DFT results

formula & symmetry & case & theory & remark & result & lab value \\
\hline
Ag2CaGe2 & I4/mmm, No. 139 & - & r²SCAN & - & ρλ product along [001] 11.98 10⁻¹⁶ Ω m² & - \\
Cd3Zn4Se7 & R3m & -1% biaxial strain in the (0001) plane & r²SCAN & - & energy relative to the unstrained structure 1.639 meV atom⁻¹; direction-averaged in-plane stress σ_ip (positive for tension) -1.054 GPa & - \\
ordered Sc0.6Al0.4N & I4/mmm, No. 139 & - & B3PW91 & - & calculated minimum direct band gap 1.749 eV & - \\
In3Ca3S3I2Cl & Cm, No. 8 & - & rVV10 & - & bulk modulus B 23 GPa & - \\
AlGaCu & P4/nmm, No. 129 & - & GGA-PBEsol & - & bulk modulus B 98 GPa & - \\
BaSrTa2N2O4 & I4mm & - & M06-HF & - & calculated E_g 8.58 eV & BaSrTa2N2O4 (alloy, Pm-3m): band gap = 1.95 eV (diffuse reflectance) \\
NbTiLa2Ge2 & P-4m2, No. 115 & -1% biaxial strain in the (001) plane & HISS & - & DOS within ~0.2 eV of E_F 0.512 states/eV per atom; energy relative to the unstrained structure 2.624 meV atom⁻¹; direction-averaged in-plane stress σ_ip (positive for tension) -1.775 GPa & - \\
ZnS & R3m & on the lattice of ZnSe & HSE06 & - & calculated minimum direct band gap 2.722 eV & unstrained ZnS (sphalerite, F-43m): band gap = 3.54 eV (298 K) \\
Y2LuAuZn2 & P-3m1 & - & r2SCAN-L & - & mean atomic volume 22.3 Å³ per atom & - \\
Co2CaSiSb & I4mm, No. 107 & -1.2% biaxial strain in the (001) plane & PBEsol+DMFT & - & largest paramagnetic-state d-shell local moment at long times 0.155 μ_B; largest instantaneous d-shell moment m_inst 1.366 μ_B; m*/m_band 1.336 & - \\
Ga4ZnP4S & R3m, No. 160 & - & LDA & doubtful: it includes the strain energy of another functional's geometry & formation energy from the elements -0.49 eV per atom & - \\
NiYAs & P6_3/mmc, No. 194 & - & LDA & without LO-TO splitting & maximum zone-center phonon frequency (no LO-TO splitting) 296 1/cm & - \\
RbAsCl3F & P1 & - & WC & - & calculated minimum direct band gap 3.676 eV & - \\
InCo7 & Fm-3m, No. 225 & - & LDA & - & formation energy from the elements 0.19 eV per atom & - \\
Cd2MgSeSTe & Cm, No. 8 & +3% biaxial strain in the (001) plane & vdW-DF2 & - & mean atomic volume 32.3 Å³ per atom & - \\
AlCo2Si & Fm-3m, No. 225 & +1.6% biaxial strain in the (110) plane & TPSS & - & net magnetization 0.29 μB per atom & - \\
ordered Ta0.5Nb0.5Mo3 & P4/mmm, No. 123 & +2% biaxial strain in the (100) plane, other dimensions held & GGA-PBEsol & - & lowest zone-center optical phonon frequency (negative if imaginary) 121.1 1/cm & - \\
Si2CGe & P3m1, No. 156 & - & LDA & - & mean atomic volume 14.6 Å³ per atom & - \\
GaCdRhIr & F-43m, No. 216 & - & r²SCAN & - & lattice parameter a 6.213 angstrom; density 13.22 g/cc; mean NN distance 2.690 angstrom & - \\
NiTaSi & F-43m, No. 216 & -1% biaxial strain in the (001) plane & MACE-MPA-0 (machine-learned potential) & without LO-TO splitting & maximum zone-center phonon frequency (no LO-TO splitting) 319 1/cm & - \\
AlAu2Y & Fm-3m, No. 225 & on the lattice of YAu2In & PET-OMat-S (machine-learned potential) & without LO-TO splitting & maximum zone-center phonon frequency (no LO-TO splitting) 153 1/cm & - \\
CsBC & P-6m2, No. 187 & - & PBEsol+D3(BJ) & - & mean atomic volume 14.2 Å³ per atom & - \\
Ga4InMgS8 & F-43m, No. 216 & - & MACE-MPA-0 (machine-learned potential) & - & Hill shear modulus 24.37 GPa; aggregate Young's modulus Y (VRH) 65.90 GPa; elastic stiffness constant C11 88.33 GPa; elastic stiffness constant C12 66.97 GPa; elastic stiffness constant C44 41.92 GPa; Hill-averaged Poisson ratio 0.352 & - \\
ZnAg2La & R-3m, No. 166 & - & rev-vdW-DF2 & - & DOS within ~0.2 eV of E_F 0.709 states/eV per atom; average v_F 4.696 10⁵ m/s & - \\
MnTl2Cl5Br & I4mm, No. 107 & on the lattice of Cs2MnCl5Br & SCAN+rVV10 & - & net magnetization 0.33 μB per atom & - \\
La2PtAl3 & R-3m & at 0.5 GPa & HSE06 & - & mean atomic volume 21.1 Å³ per atom & - \\
CdSc2In & C2/m & - & SOGGA11 & - & mean atomic volume 23.6 Å³ per atom & - \\
Mo2VTiO6 & R3, No. 146 & - & r²SCAN & doubtful & DOS within ~0.2 eV of E_F 0.216 states/eV per atom; DOS spin polarization near E_F -86.31 %; maximum local spin moment 1.724 μ_B & - \\
GaCdZr4 & I422, No. 97 & - & GGA-PBEsol & - & mean atomic volume 20.7 Å³ per atom & - \\
FeSi-type RuGe & - & - & HSE12s & - & mean atomic volume 13.9 Å³ per atom & - \\
rhombohedral KNbO3 & R3m & +2% biaxial strain in the (11-20) plane, other dimensions held & r2SCAN+D3(BJ) & - & energy relative to the unstrained structure 9.113 meV atom⁻¹; direction-averaged in-plane stress σ_ip (positive for tension) 5.277 GPa & - \\
ordered Cs0.5Na0.5MgAs & P4mm, No. 99 & - & HSE06 & - & calculated minimum direct band gap 1.471 eV; m_h* (harmonic average over directions) 0.586 m0; Hill shear modulus 11.70 GPa; aggregate Young's modulus Y (VRH) 29.58 GPa; elastic stiffness constant C11 64.45 GPa; elastic stiffness constant C12 2.85 GPa & - \\